First-principles data

H5NCl2 (space group Imm2), at 8 GPa
functional: HSE06+BSE
binding energy of the lowest direct exciton: 1.272 eV
energy of the lowest bright exciton: 6.496 eV
refractive index at 589 nm with excitons: 1.806

Sn4STe3 (space group C2/m)
functional: DFT-HSE06
energy of formation: -0.27 eV per atom

Sr7MgSi4 (space group P-43m)
functional: DFT-HSE06
mean electron mass: 0.88 electron masses

HfRh3B (space group Pm-3m)
functional: AM05
volume: 13.5 Å³ per atom

LiK3Cs2F6 (space group C2)
functional: BLYP
calculated smallest direct gap: 5.451 eV

ZrTiSe4 (space group P2/m), -1.5% biaxial strain in the (100) plane
functional: HSE06+D3(BJ)
volume: 21.5 Å³ per atom
experimental value: unstrained ZrTiSe4 (P2/m): volume = 23.13 Å³/atom (diffraction)

Sn2Zr (space group I4/mcm), on the lattice of NbSn2
functional: DFT-HSE06
lowest optical phonon at the zone centre (negative if imaginary): 64.81 cm⁻¹

InSc2Mg (space group Fm-3m)
functional: SevenNet-l3i5 (machine-learned potential)
energy of formation: -0.30 eV per atom

PtCu3 (space group R-3m)
functional: SOGGA
density of states within about 0.2 eV of the Fermi level: 0.337 states/eV per atom
mean Fermi velocity: 8.565 10⁵ m/s

Tl2Ba3O6 (space group I4/mmm)
functional: DFT-r2SCAN
volume: 18.4 Å³ per atom

Zn2Hg3S5 (space group Imm2)
functional: DFT-r2SCAN
volume: 23.2 Å³ per atom

TiSrO3 (space group P21/m), +3% uniaxial strain along [001]
functional: HISS
calculated band gap: 6.53 eV
experimental value: unstrained TiSrO3 (Pm-3m): band gap = 3.2 eV (298 K)

WTiCN (space group Pmn21)
functional: LAK
density of states within about 0.2 eV of the Fermi level: 0.743 states/eV per atom

HgTl2SiSe4 (space group I-42m), +1.5% biaxial strain in the (100) plane
functional: DFT-HSE06
lattice constant c: 6.888 Å
density: 6.926 g/cm³
mean distance to the nearest neighbour: 2.622 Å
shortest distance from Hg to its first shell of neighbours: 2.721 Å
longest distance from Hg to its first shell of neighbours: 2.721 Å
strain normal to the (100) plane: -1.161 %
experimental value: unstrained HgTl2SiSe4 (tetragonal, I-42m): a = 8.003, c = 6.688 Å, density = 7.39 g/cm³ (X-ray density)

KLi2Sb (space group R3m)
functional: MVS
mean electron mass: 0.31 electron masses

Li5LaF8 (space group I-4m2)
functional: DFT-PBEsol
lowest optical phonon at the zone centre (negative if imaginary): -44.58 cm⁻¹

ZnMg3O4 (space group Pmm2), at 16 GPa
functional: DFT-r2SCAN
longest distance from Mg to its first shell of neighbours: 2.049 Å
change in volume: -8.675 %

TiHf2Sb (space group P4/mmm)
functional: DFT-HSE06
remark: doubtful: it includes the strain energy of another functional's geometry
energy of formation: -0.39 eV per atom

L12 ZrPt3 (space group Pm-3m)
functional: MS-PBEl
volume: 16.0 Å³ per atom
experimental value: volume = 15.88 Å³/atom (diffraction)

Ga5InBa4Si2 (space group Imm2)
functional: DFT-HSE06
volume: 29.0 Å³ per atom

InLiSSe (space group I212121), +1.5% uniaxial strain along [100]
functional: DFT-r2SCAN
lattice constant a: 5.871 Å
lattice constant b: 5.883 Å
lattice constant c: 11.39 Å
density: 3.928 g/cm³
mean distance to the nearest neighbour: 2.489 Å
shortest distance from Se to its first shell of neighbours: 2.556 Å

Sn3Si4Ge2C3 (space group Cm)
functional: DFT-r2SCAN
highest zone-centre vibration of the computed cell: 709.0 cm⁻¹
energy of mixing from SnGe2C and SnSi2C in the R3m structure: 38.18 meV/atom

CoFeSrP2 (space group I-4m2)
functional: DFT-PBEsol
lowest optical phonon at the zone centre (negative if imaginary): 123.6 cm⁻¹

Mg3Sr2O5 (space group Immm)
functional: HISS
calculated band gap: 4.22 eV